Simulation summary

cubic tin(II) telluride [Fm-3m], same cell size and shape as GeTe; SCAN; theoretical E_g 0.00 eV; vs experimental value: unstrained SnTe (rock salt, Fm-3m): band gap = 0.18 eV